DFT results

Formula  Symmetry  Case  Theory  Remark  Atomic volume [Å3/atom]  experiment
Ta2VB4  Immm  -  r²SCAN+SOC  -  9.8  -
NiGe  I41/amd  -  GAM  -  12.6  NiGe (Pnma): volume 13.40 Å³/atom (diffraction)
ordered CdS₀.₅Te₀.₅  P3m1  -  PET-OMAD-S (machine-learned potential)  -  29.3  -
NaGaO₂  I4̄2d  -  DFT (LDA)  -  12.4  NaGaO2 (Pna21): volume 13.12 Å³/atom (diffraction)
Ag3SbTe3  R3c  -  DFT-HSE06  -  29.6  -
ordered Sc₀.₇₅In₀.₂₅N  Pmmm  +2.4% biaxial strain in the (010) plane  PET-OMat-S+D3(BJ) (machine-learned potential)  -  12.0  -
Ir2Si3  P63/mmc  -  PET-OMat-S (machine-learned potential)  -  15.5  -
ilmenite NiTiO₃  -  +1.5% uniaxial strain along [1-100]  DFT-r2SCAN  not the ground state  10.1  unstrained NiTiO3 (R-3): volume 10.08 Å³/atom (diffraction)